Calculated properties

When a zinc atom occupying a mercury lattice site in cubic MgHgIn4S8 (F-43m) (sublattice concentration 1/4) is calculated with DFT (LDA) (remark: doubtful: it includes the strain energy of another functional's geometry), the substitutional energy is -0.73 eV.
We ran DFT (LDA) on monoclinic SnSSe (C2/m) and found that its theoretical band gap is 0.57 eV. When SnSSe (alloy, P-3m1) is measured, the band gap is 1.59 eV (nanostructure, diffuse reflectance).
We ran DFT-PBE on a cobalt atom occupying a palladium lattice site in pyrite-type PdSe2 (25% Co substitution) and found that its density of states within about 0.4 eV of the Fermi energy is 0.620 states/eV per atom.
We ran PBE+D3(BJ) on a neutral zinc vacancy defect (site 3 of 6) in trigonal Zn6S4SeTe (P3m1) (36-atom supercell, elemental reference states) (remark: doubtful: it includes the strain energy of another functional's geometry) and found that its E_form is 2.71 eV.
When In3Ga2Sb5 (C2) is calculated with SevenNet-0+D3(BJ) (machine-learned potential), the modulus of rigidity (Hill average) is 12.17 GPa, the Young's modulus (Voigt–Reuss–Hill average) is 33.29 GPa, the Voigt-Reuss-Hill Poisson ratio ν_VRH is 0.367, the empirical Vickers hardness estimate is 1.838 GPa, the longitudinal acoustic velocity (polycrystalline average) is 3.223 km s⁻¹ and the isotropic aggregate VS is 1.475 km s⁻¹.
We ran DFT-PBE on a neutral Se-on-Nb antisite in a sheet of NbSe2 (36-atom cell) and found that its density of states within about 0.4 eV of the Fermi energy is 0.505 states/eV per atom.
When the (100) surface of Ga2NAs (Pmn21) (7.1 Å film) is calculated with DFT-r2SCAN, the VBM depth below vacuum is 5.47 eV.
We ran SevenNet-0 (machine-learned potential) on tetragonal HfO2 (P42/nmc) and found that its cell volume per atom is 11.3 Å³/atom. When HfO2 (P21/c) is measured, the volume is 11.53 Å³/atom (diffraction).